When Y2ScGaC2O2 (space group P2/m) is calculated with r²SCAN, the ΔE_f is -1.78 eV atom⁻¹. When K2Cu3Ge5O14 (space group P-1) is calculated with PBEsol, the ΔE_f is -1.47 eV atom⁻¹. We ran LDA on a (110)-oriented MgTaIr2 surface (space group P4/mmm) (8.5 Å film) and found that its vacuum work function is 4.52 eV. We ran HSE06 on a V(Ba) (q = 0) center (site 1 of 2) in Ba6IrPtAu2 (space group R3) (30-atom cell) and found that its electronic density of states near the Fermi level (within about 0.4 eV) is 0.549 states/eV per atom. When La6Te3SeS2 (space group C2/m) is calculated with vdW-DF (remark: doubtful: it includes the strain energy of another functional's geometry), the ΔE_f is -1.88 eV atom⁻¹. We ran TM on vanadium aluminum carbide (V2AlC) (space group R3m) (remark: doubtful: it includes the strain energy of another functional's geometry) and found that its ΔE_f is -0.57 eV atom⁻¹. As measured, V2AlC (P63/mmc) has a formation enthalpy of -188 kJ/mol (give or take 0.037, at 298 K, from a reaction's equilibrium temperature). We ran r²SCAN on VTaO4 (space group P2_1/c) and found that its ΔE_f is -2.93 eV atom⁻¹. When a (11-20)-oriented CaYPt4In2 surface (space group P-6m2) (6.8 Å film) is calculated with HSE06 (remark: doubtful), the electronic density of states near the Fermi level (within about 0.2 eV) is 0.318 states/eV per atom.